Crystal & Symmetry & Case & Method & Ionization potential [eV] & observed \\
\hline
GaAlSb2 & P-4m2 & (112) surface & r2SCAN meta-GGA & 4.89 & - \\
Sn$_4$TiO$_{10}$ & P$\bar{1}$, triclinic & (112) slab & r2SCAN meta-GGA & 7.61 & - \\
ordered Mg$_{0.75}$Hg$_{0.25}$O & Pmn2$_1$, orthorhombic & (010) slab & r2SCAN meta-GGA & 6.09 & - \\
ZrS$_2$ (zirconium disulfide) & P$\bar{3}$m1, trigonal & (0001) slab & r2SCAN+rVV10 & 6.77 & ZrS2 (P-3m1): ionisation energy = 6.9 eV (single crystal, (001) face, photoemission threshold) \\
In6Ti2O13 & R-3 & (11-23) surface & r2SCAN meta-GGA & 6.45 & - \\
Bi$_2$PdK$_2$ & Cmcm, orthorhombic & (010) slab & r2SCAN+rVV10 & 2.82 & - \\
InZnAsTe & I2$_1$2$_1$2$_1$, orthorhombic & (102) slab & r2SCAN+rVV10 & 5.23 & - \\
ZnSiAsP & I212121 & (102) surface & r2SCAN+rVV10 & 5.45 & - \\
Ca2HgZnS4 & I-42m & (101) surface & r2SCAN meta-GGA & 5.75 & - \\
P$_2$Te$_3$O$_{11}$ & P2$_1$/c, monoclinic & (100) slab & r2SCAN meta-GGA & 8.33 & - \\
Sr$_{2}$CuCoN$_{2}$ (112) & P4$_{2}$/mnm & - & r2SCAN meta-GGA & 2.94 & - \\
NiSiO$_3$ (nickel metasilicate) & C2/c, monoclinic & (110) slab & r2SCAN+U & 7.29 & - \\
Ca3Zr2O7 & Cmcm & (001) surface & r2SCAN meta-GGA & 6.39 & - \\
Zn2TeSe & R3m & (11-20) surface & r2SCAN meta-GGA & 5.53 & - \\
InNaSe$_2$ & R$\bar{3}$m, rhombohedral & (10$\bar{1}$4) slab & r2SCAN+rVV10 & 5.43 & - \\